formula	space group	case	functional	calculated width of the largest electronic gap close to EF [eV]	calculated occupied-unoccupied gap [eV]	lab value
BN	P-6m2, no. 187	neutral V(B) (site 1 of 2), 48-atom cell	LDA	2.915	0.000	undoped BN (P-6m2): optical gap = 6.04 eV (deep-UV cryogenic micro-photoluminescence of the exciton)